First-principles data

Ta2Rh2TeS7, two-dimensional structure by RPBE (remark: doubtful: it includes the strain energy of another functional's geometry) → energy of formation -0.74 eV/atom
tetragonal caesium superoxide by DFT (r2SCAN) (remark: doubtful: it includes the strain energy of another functional's geometry) → energy of formation -0.84 eV/atom; vs expt.: formation enthalpy -68.4 kcal/mol (298 K)
Au2AgSn (space group Cmcm) by optB86b-vdW (remark: doubtful: it includes the strain energy of another functional's geometry) → energy of formation -0.07 eV/atom
CoRu3 (space group Pm-3m, #221) by PET-OMat-S (machine-learned potential) → energy of formation 0.17 eV/atom
Ti2Ag (space group I4/mmm, #139) by PET-OMat-S (machine-learned potential) → energy of formation -0.08 eV/atom; vs expt.: formation enthalpy -6.901 kJ/mol, or -0.02384 eV/atom (powder, direct synthesis calorimetry)
titanium(IV) sulfide (space group P-3m1, #164), two-dimensional structure, 1 layer thick by PBE+D3(BJ) → energy of formation -1.32 eV/atom
NiAl5 (space group P2/m, #10) by DFT-PBEsol → energy of formation -0.15 eV/atom
InAlGa2O6 (space group R3, #146) by DFT-PBE (remark: doubtful: it includes the strain energy of another functional's geometry) → energy of formation -1.98 eV/atom
MnCoP (space group P-62m, #189) by revTPSS (remark: doubtful: it includes the strain energy of another functional's geometry) → energy of formation -0.67 eV/atom
Mg2Ge2C2SeS (space group Fmm2) by BLYP (remark: doubtful: it includes the strain energy of another functional's geometry) → energy of formation -0.07 eV/atom
Sc9B3InSn2 (space group P-3m1, #164) by DFT-PBEsol → energy of formation -0.57 eV/atom
Ga2AlAs3 (space group Pm, #6) by PBE+D3 (remark: doubtful: it includes the strain energy of another functional's geometry) → energy of formation -0.39 eV/atom